* Ag3Rh3Ir6Al4 (Cm): r2SCAN meta-GGA lattice parameter a 10.77 Å, b 8.021 Å, c 7.249 Å, ρ_calc 13.51 g/cm³, average nearest-neighbor distance 2.565 Å, β (conventional cell) 132.0 degrees
* cadmium(II) sulfide (CdS) (P3m1), in the HgS lattice: GGA-PBEsol calculated minimum direct energy gap 0.991 eV; vs expt.: unstrained CdS (wurtzite, P63mc): band gap 2.42 eV (at Γ)
* TiNi3 (I4/mmm): r2SCAN meta-GGA enthalpy of formation -0.41 eV per atom; vs expt.: TiNi3 (P63/mmc): formation enthalpy -140.3 kJ/mol
* InGaS₃ (Cmc2₁): rev-vdW-DF2 calculated minimum direct energy gap 1.654 eV; vs expt.: InGaS3 (P61): band gap 2.73 eV (imaging spectroscopic ellipsometry)
* Fe₅Si (P-62m), (0001) in-plane biaxial strain of -0.5%: GGA-PBEsol cell volume per atom 10.1 Å³/atom
* CsIF6 (R-3): GGA-PBEsol (remark: doubtful) orientationally averaged effective hole mass (harmonic average) 3.793 m_0
* CoCu₇ (P2/m): EAM (force field) Voigt–Reuss–Hill shear modulus 51.20 GPa, E_Hill 136.3 GPa, Poisson's ratio (Hill) 0.331, longitudinal sound speed in the polycrystalline material 4.772 km s⁻¹, transverse acoustic velocity v_T in polycrystalline form 2.397 km s⁻¹, Debye temperature from elastic constants 352.2 K
* WCrSi₄C₆ (P3m1), (0001) in-plane biaxial strain of +2.4%: GGA-PBEsol cell volume per atom 11.3 Å³/atom
* ordered Ba₀.₇₅Ca₀.₂₅Se (P4/mmm): HSE06 hybrid DFT calculated minimum direct energy gap 2.776 eV, Voigt–Reuss–Hill shear modulus 24.03 GPa, E_Hill 60.10 GPa, elastic stiffness coefficient c11 69.70 GPa, elastic stiffness coefficient c12 34.42 GPa, elastic stiffness coefficient c13 15.72 GPa
* alpha-TiAu, (001) in-plane biaxial strain of +2%: DFT-LDA electronic DOS in a window of about ±0.2 eV centered on the Fermi energy 0.568 states/eV per atom, mean Fermi speed 3.712 10⁵ m/s, strain energy 8.387 meV atom⁻¹, mean in-plane normal stress in the tension-positive convention 4.287 GPa
* YSc₃In₂N₆ (Amm2), -3.6% biaxial strain parallel to (001), zero out-of-plane strain: rSCAN calculated band gap E_g 1.01 eV
* Mg₆TiO₈ (Fm-3m), +2% axial strain along [001] at fixed cross-section: CAM-B3LYP lowest q = 0 optical phonon frequency ν_opt (minus sign if imaginary) 175.2 1/cm
* Pd₄Pt₄Si₃Ge (I4mm): DFT-LDA calculated band gap E_g 0.00 eV
* SmNiRuGe₂ (I-4m2), external pressure of 1.5 GPa: HSE06 hybrid DFT net spin moment 1.19 μB per atom
* Ti₅Ru₄Al (P4/mmm): HSE06 hybrid DFT cell volume per atom 14.5 Å³/atom
* La2Sb4O8BrCl (I4/mmm): M06-SX calculated minimum direct energy gap 2.868 eV
* MoMnAs (P-43m), uniaxial [110] strain of +1.5%: GGA-PBEsol electronic DOS in a window of about ±0.4 eV centered on the Fermi energy 0.475 states/eV per atom, strain energy 2.005 meV atom⁻¹, uniaxial stress (tension positive) 2.864 GPa
* CsTlHg2Sb2 (P-3m1): DFT-LDA (remark: doubtful: it includes the strain energy of another functional's geometry) enthalpy of formation -0.19 eV per atom
* RhNiAgIr₃ (Amm2): DFT-LDA (remark: doubtful: it includes the strain energy of another functional's geometry) enthalpy of formation 0.42 eV per atom
* SnSi₄Ge₄C (Cm), (100) in-plane biaxial strain of +1.5%: r2SCAN meta-GGA strain energy 5.241 meV atom⁻¹, mean in-plane normal stress in the tension-positive convention 2.757 GPa
* Ca₂MgCo₂ (Immm), in the Ca₂MgRh₂ lattice: GGA-PBEsol average nearest-neighbor distance 2.620 Å, mean distance between the cobalt site and the 3 closest atoms 2.573 Å
* Rb₃Nb₂S₁₁ (C2/c): HSE06 hybrid DFT (remark: doubtful: it includes the strain energy of another functional's geometry) enthalpy of formation -0.95 eV per atom
* UNI (P4/nmm): rVV10+SOC (remark: doubtful) calculated band gap E_g 0.00 eV
* Sc3In2Al2N7 (R3m): GGA-PBEsol calculated band gap E_g 0.87 eV